- ZnK2SiSe4 (space group I-4): GGA-PBE cell volume per atom 29 Å³/atom
- TaSiC2 (space group P63mc), P3m1 order with 50% unlike pairs: GGA-PBEsol cell volume per atom 12 Å³/atom
- wurtzite InAs, -2% uniaxial strain along [1-100]: GFN1-xTB (tight binding) cell volume per atom 28 Å³/atom [observed: unstrained InAs (F-43m): volume 27.79 Å³/atom (diffraction)]
- hexagonal close-packed Mo: RPBE cell volume per atom 16 Å³/atom [observed: Mo (Im-3m): volume 15.57 Å³/atom (diffraction)]
- tetrataenite (FeNi): EAM (force field) cell volume per atom 10 Å³/atom [observed: volume 11.49 Å³/atom (diffraction)]
- Ti3AlN4 (space group Pm-3m): GGA-PBEsol cell volume per atom 9 Å³/atom
- Ge3SiO8 (space group Cmmm), +0.5% biaxial strain in the (100) plane: r²SCAN cell volume per atom 9 Å³/atom
- ZrSeTe (space group P63mc): PBE+D3(BJ) cell volume per atom 27 Å³/atom